First-principles data

[MEAM (force field)] L11 CuNi (space group R3̄m), +3% [0001] uniaxial strain: mean atomic volume = 11.5 Å^3/atom
[DFT (r2SCAN)] Li2VF6 (space group P-3m1) (remark: doubtful: the average over energy may be far from the value at the Fermi level itself, and can even change the other way): near-Fermi-level density of states (DOS, window half-width ≈ 0.2 eV) = 0.814 states/eV per atom
[DFT (r2SCAN)] Cr₂K₃F₉ (space group P6₃/mmc): magnetization M = 0.00 μ_B/atom
[DFT (PBE)] Pd2NiP (space group I-4): calculated lowest unoccupied minus highest occupied band energy on the Brillouin-zone sampling grid (can exceed the band gap, 0 if smaller than 0.1 eV) = 0.00 eV
[DFT (LDA)] ScRbSiO₄ (space group P6₃) (remark: doubtful: it includes the strain energy of another functional's geometry): formation energy = -3.11 eV/atom
[PBE+D3(BJ)] AlCuI₃Br (space group Cm), at p = 1.5 GPa: length of lattice vector a = 12.73 Å, b lattice parameter = 3.852 Å, c = 6.855 Å, mass per unit volume = 5.540 g/cm³, average nearest-neighbor distance = 2.648 Å, largest Cu–ligand distance in the first coordination shell = 2.796 Å
[DFT (PBEsol)] AlGa₃O₆ (space group Cm), (010) plane strained biaxially by -0.75%: mean atomic volume = 10.2 Å^3/atom
[DFT (PBEsol)] CoCu2Al3 (space group Fmm2): near-Fermi-level density of states (DOS, window half-width ≈ 0.2 eV) = 0.494 states/eV per atom
[DFT (PBEsol)] hcp magnesium: near-Fermi-level density of states (DOS, window half-width ≈ 0.2 eV) = 0.376 states/eV per atom, average Fermi velocity = 9.941 10⁵ m/s, directionally averaged bare plasma frequency = 7.724 eV, bare in-plane plasma frequency ω_p,ab = 7.519 eV, Drude plasma frequency for light polarized along c = 8.118 eV, direction-averaged ρλ = 9.504 10⁻¹⁶ Ω m²
[PBE+U] cubic hafnium oxide: calculated lowest direct band-gap energy E_dir = 3.849 eV [expt.: HfO2 (monoclinic, P21/c): smallest direct gap 5.61 eV (powder, 300 K, diffuse reflectance)]
[DFT (LDA)] rhombohedral graphite (C) (space group R-3m), -1% biaxial strain in the (0001) plane: E_strained − E_unstrained = 8.924 meV atom⁻¹, average of the two in-plane principal stresses (tension taken as positive) = -14.27 GPa
[DFT (PBE)] TiHfSi₄ (space group Amm2), -1.5% [001] uniaxial strain, lateral dimensions fixed: average nearest-neighbor distance = 2.538 Å, distance from hafnium to the closest atom in its first coordination shell = 2.675 Å, largest Hf–ligand distance in the first coordination shell = 2.983 Å
[MACE-MPA-0 (machine-learned potential)] SnGe (space group P63mc): mean atomic volume = 28.6 Å^3/atom
[DFT (PBE)] Zn₂SrGe₂ (space group I4/mmm), at p = 1.5 GPa: mean atomic volume = 20.5 Å^3/atom
[DFT (PBE)] InBN₂ (space group Cm): mean distance between the boron site and the 4 closest atoms = 1.708 Å
[PBE+U] Fe₁₀GdSi₂ (space group Immm): length of lattice vector a = 4.733 Å, b lattice parameter = 8.332 Å, c = 8.386 Å
[GW (G₀W₀@PBE)] tetragonal lead titanate (space group P4mm), +3.6% [001] uniaxial strain, lateral dimensions fixed: calculated band gap = 3.91 eV
[PBE+D2] ZrSi (zirconium monosilicide) (space group P6₃/mmc): calculated band gap = 0.00 eV [expt.: ZrSi (B27, Pnma): band gap 0 eV (metallic, no gap)]
[DFT (PBEsol)] TiPt₄Si₃ (space group Pm), (010) plane strained biaxially by -2.4%: largest Pt–ligand distance in the first coordination shell = 2.945 Å, strain along the (010) plane normal = 3.829 %
[RPBE+U] MgCdSSe (space group P3m1): mean atomic volume = 27.3 Å^3/atom
[PBE+U] Ti₂MnSr₂O₇ (space group P4̄2₁m): largest atomic spin magnetic moment = 4.540 μ_B
[SevenNet-0 (machine-learned potential)] Sn₂CuAu (space group Pmma), +3% [010] uniaxial strain: E_strained − E_unstrained = 1.622 meV atom⁻¹, uniaxial tensile stress (negative in compression) = 0.741 GPa
[DFT (PBEsol)] VCuCl2F (space group C2/m), at 3 GPa (remark: doubtful: it relaxed to a cell whose proportions differ from the given one's by over 8%): magnetization M = 0.00 μ_B/atom
[DFT (PBEsol)] CuNiPtMo₉ (space group P4mm), (001) plane strained biaxially by +0.8%: near-Fermi-level density of states (DOS, window half-width ≈ 0.4 eV) = 0.772 states/eV per atom, E_strained − E_unstrained = 1.317 meV atom⁻¹, average of the two in-plane principal stresses (tension taken as positive) = 1.483 GPa